formula & symmetry & system & theory & remark & volume [Å³ per atom] & expt. \\
\hline
Zr$_2$Pt$_3$Al & R$\bar{3}$m & - & r²SCAN+D3(BJ) & - & 17 & - \\
ordered Cd$_{0.25}$Hg$_{0.75}$O & Pm & +2% biaxial strain in the (010) plane & LDA & - & 15 & - \\
YAl$_2$GaN$_4$ & Pmm2 & - & PBEsol & - & 12 & - \\
GaAl$_2$B$_2$N$_5$ & Imm2 & - & LDA & - & 8 & - \\
BaO2 & Immm & - & PBEsol & - & 18 & BaO2 (I4/mmm): volume 16.52 Å³/atom (diffraction) \\
C49 TiSi$_2$ & Cmcm & - & PBEsol & - & 14 & TiSi2 (Fddd): volume 14.14 Å³/atom (diffraction) \\
Hf$_2$ZrRh & P4/mmm & - & HSEsol+SOC & - & 19 & - \\
CuHg2GaSe4 & I-42m & - & HISS+SOC & - & 25 & - \\
IBr & P2$_1$/c & at 2 GPa & HSE06+D3(BJ) & doubtful: it relaxed to a cell whose proportions differ from the given one's by over 8% & 32 & - \\
Co$_3$CuAl$_2$ & P4mm & - & optB88-vdW & - & 12 & - \\
InSn & P4/mmm & +1% uniaxial strain along [100] & HSE06 & doubtful: the k-mesh, or the interpolation on it, may be too coarse & 27 & - \\
ordered MgSe$_{0.5}$Te$_{0.5}$ & P4/mmm & - & PBEsol & - & 23 & - \\